Computed values

PET-OMat-S (machine-learned potential) run on (110) Mo surface in Im-3m, 8.9 Å thin film finished: surface energy = 2.77 J/m²; vs lab value: Mo (Im-3m): mean surface energy = 2.6 J/m²
DFT-PBE run on (11-20) C1 Ge2 K2 S1 surface in P3m1, 5.2 Å thin film finished: surface energy = -0.15 J/m²
PET-OMat-S+D3(BJ) (machine-learned potential) run on InSbSeTe2 in R3m finished: bulk modulus = 35 GPa
DFT-PBEsol run on Cd1 Mg1 O5 Zn3 in Cm finished: electron effective mass = 0.15 electron masses
DFT-PBEsol run on GaAl in Aem2, (100) surface, 13.7 Å film (remark: doubtful: it includes the strain energy of another functional's geometry) finished: surface energy = 0.79 J/m²
PET-OMat-S (machine-learned potential) run on FeB-type YNi in Pnma, (001) surface, 8.2 Å film finished: surface energy = 1.17 J/m²
DFT-PBE run on (100) Mo1 N1 Ta1 surface in P4/nmm, 7.7 Å thin film finished: density of states within about 0.2 eV of the Fermi level = 0.639 states/eV per atom
DFT (r2SCAN) run on Br1 Cl1 Li6 O2 in P4/mmm, Li-site Mg (site 2 of 3), 1 out of 18 finished: computed widest gap near the Fermi level = 3.607 eV, computed gap between filled and empty levels = 0.863 eV
MACE-MPA-0 (machine-learned potential) run on In3Ga3P2As4 in C222 finished: volume = 25.7 Å³ per atom
DFT (r2SCAN) run on Au1 In1 Sn1 in C2/m finished: formation energy = -0.09 eV per atom
HSE06@PBE run on Ga1 In1 Se1 Te1 in R3m, 2D slab, 1 layer thick finished: computed smallest direct gap = 2.411 eV
PBE+D3(BJ) run on Ca3 Cl8 Mg1 in C2/m finished: bulk modulus = 18 GPa
DFT-PBEsol run on Eu1 O1, (110)-cut slab, approximately 9 Å thick, with Gd on the outermost Eu sites finished: computed band gap = 0.00 eV
HSE06@PBE run on rutile-type SiO2 finished: computed widest gap near the Fermi level = 7.701 eV, computed gap between filled and empty levels = 7.701 eV; vs lab value: optical gap = 8.75 eV (single crystal, 290 K, optical absorption threshold)
DFT-PBE run on (100) Ni1 Pd1 Si2 surface in P2_1, 4.5 Å thin film finished: work function = 4.73 eV
MACE-MPA-0+D3(BJ) (machine-learned potential) run on Ba4TeSe3 in Pm-3m finished: formation energy = -1.99 eV per atom
r²SCAN+D3(BJ) run on (010) Nb2 O5 surface in Pmmn, 12.9 Å thin film finished: electron affinity = 4.34 eV; vs lab value: Nb2 O5 (phase not stated): electron affinity = 4.33 eV
DFT (r2SCAN) run on C5 Hf3 Nb2 in C2/m, C-site N (site 3 of 3), 1 out of 15 (remark: doubtful) finished: substitution energy = -1.46 eV
DFT-PBEsol run on (10-10) Cu1 Zn1 surface in R-3m, 6.0 Å thin film (remark: doubtful) finished: density of states within about 0.2 eV of the Fermi level = 0.349 states/eV per atom
SCAN run on B4 Ta3 in Immm finished: density of states within about 0.4 eV of the Fermi level = 0.258 states/eV per atom
GLLB-SC run on C in Fd-3m, (110) surface, 6.3 Å film, hydrogen-capped finished: computed smallest direct gap = 5.514 eV; vs lab value: bulk C (diamond, Fd-3m): smallest direct gap = 7.12 eV (single crystal, 133 K, reflectance)
DFT-PBE run on Hf3 O8 Zr1 in P-42m, neutral Zr vacancy defect, 48 atoms per supercell, pure elements as reference finished: formation energy = 13.22 eV
PET-OMat-S (machine-learned potential) run on (11-20) Co1 Fe1 surface in R-3m, 5.0 Å thin film finished: surface energy = 2.41 J/m²
DFT-PBE run on Ga2SeS, sheet (remark: doubtful) finished: ionization energy = 5.91 eV